{"formula": "Cs₃FH₂", "sg": "Cmcm", "xc": "r2SCAN", "orientationally averaged effective hole mass (harmonic average) [m0]": 0.950, "total-energy difference E − E(ordered I4/mmm) [meV/atom]": -1.796}
{"formula": "Cr₃GaMn₂S₈", "sg": "R3̄m", "xc": "r2SCAN", "remark": "not the ground state", "magnetic moment per atom [μB per atom]": 1.36}
{"formula": "Al₂MoTi₃", "sg": "P3̄m1", "case": "uniaxial [0001] strain of +1.5%, laterally clamped", "xc": "EAM (force field)", "energy relative to the unstrained structure [meV/atom]": 2.194, "applied uniaxial stress (σ > 0 for tension) [GPa]": 2.621}
{"formula": "Al₁₅La₃O₃₇Si₅", "sg": "Cc", "xc": "HSE06", "mean atomic volume [Å3/atom]": 10.2}
{"formula": "AuCu3Sn4", "sg": "P-3m1", "case": "-0.5% uniaxial strain along [11-20]", "xc": "r2SCAN", "density of states N(E) averaged over approximately EF ± 0.2 eV [states/eV per atom]": 0.311, "energy relative to the unstrained structure [meV/atom]": 0.084, "applied uniaxial stress (σ > 0 for tension) [GPa]": -0.285}
{"formula": "Co₃Hf₂Zr", "sg": "P4/mmm", "xc": "HSEsol", "remark": "doubtful", "magnetic moment per atom [μB per atom]": 0.48}
{"formula": "Hf₃NP", "sg": "Cmcm", "xc": "r2SCAN", "lattice constant a [Å]": 3.374, "b lattice parameter [Å]": 10.97, "length of lattice vector c [Å]": 8.296, "ρ_calc [g/cm³]": 12.56, "average nearest-neighbor distance ⟨dNN⟩ [Å]": 2.314}
{"formula": "GeNb₂O₆", "sg": "C2/c", "case": "keeping the Nb₂SnO₆ lattice", "xc": "r2SCAN", "theoretical VBM–CBM gap [eV]": 2.14}
{"formula": "FeY", "sg": "P6₃/mmc", "xc": "vdW-DF3-opt1", "mean atomic volume [Å3/atom]": 19.4}
{"formula": "YNiMn", "sg": "Pmma", "xc": "PBEsol", "density of states N(E) averaged over approximately EF ± 0.2 eV [states/eV per atom]": 1.230, "G_VRH [GPa]": 39.77, "polycrystalline Young's modulus (Hill) [GPa]": 107.2, "Poisson's ratio (Hill)": 0.347, "speed of sound (longitudinal, polycrystalline) [km/s]": 5.057, "polycrystalline transverse sound velocity [km/s]": 2.445}
{"formula": "Al₃As₃Bi₂In₂", "sg": "Imm2", "xc": "r2SCAN", "ΔHf [eV atom⁻¹]": -0.27}
{"formula": "Bi₂CsK₄Li", "sg": "P3m1", "xc": "HSEsol", "theoretical smallest valence-to-conduction band gap at the same k-point [eV]": 0.469}
{"formula": "CO₂-III", "sg": "Cmce", "case": "pressure: 4 GPa", "xc": "HSE06+D3", "mean atomic volume [Å3/atom]": 11.8, "measured": "CO2 (Pa-3) at ambient pressure: volume 14.82 Å³/atom (150 K, diffraction)"}
{"formula": "BiMnO₄", "sg": "I4₁/amd", "case": "AFM ↑↑↓↓", "xc": "TASK", "largest local magnetic moment (spin contribution) [Bohr magnetons]": 2.088}
{"formula": "MgGaAlSe2TeS", "sg": "P1", "case": "P1 order with 50% unlike pairs", "xc": "r2SCAN", "ΔHf [eV atom⁻¹]": -0.97}
{"formula": "AsIn₅Sb₄", "sg": "R3̄m", "case": "pressure: 4 GPa", "xc": "PBEsol", "mean atomic volume [Å3/atom]": 25.0}
{"formula": "Al₂Ti", "sg": "Cmcm", "xc": "PBEsol+DMFT", "largest long-lived d-shell local moment in the paramagnetic state [Bohr magnetons]": 0.227, "maximum short-time (τ = 0) d-shell moment [Bohr magnetons]": 1.666, "quasiparticle mass renormalization": 1.174}
{"formula": "Li₂MnSe₄Sn", "sg": "I4̄", "case": "(110)-plane biaxial strain: -1.5%", "xc": "r2SCAN", "largest local magnetic moment (spin contribution) [Bohr magnetons]": 4.359, "energy relative to the unstrained structure [meV/atom]": 2.174, "average of the two in-plane principal stresses (tension taken as positive) [GPa]": -0.853}
{"formula": "Ba2BiTaO6", "sg": "R-3", "case": "+3.6% shear strain between [1-100] and [0001]", "xc": "r2SCAN", "me* [m0]": 0.50}
{"formula": "S₂Se₂SnW", "sg": "P3̄m1", "xc": "r2SCAN+rVV10", "mean atomic volume [Å3/atom]": 21.9}
{"formula": "AsBN₄Si", "sg": "R3", "xc": "PET-OMat-S (machine-learned potential)", "ΔHf [eV atom⁻¹]": -0.45}
{"formula": "GeS₂", "sg": "P4₂/nmc", "case": "pressure: 1 GPa", "xc": "HSE06+D3", "me* [m0]": 0.25}
{"formula": "Fr₂Sb₃", "sg": "Fmmm", "xc": "PBEsol", "theoretical smallest valence-to-conduction band gap at the same k-point [eV]": 0.234}
{"formula": "F₂Pb", "sg": "P4/nmm", "xc": "r2SCAN", "theoretical VBM–CBM gap [eV]": 4.47, "measured": "F2Pb (phase not stated): band gap 5.8 eV (300 K)"}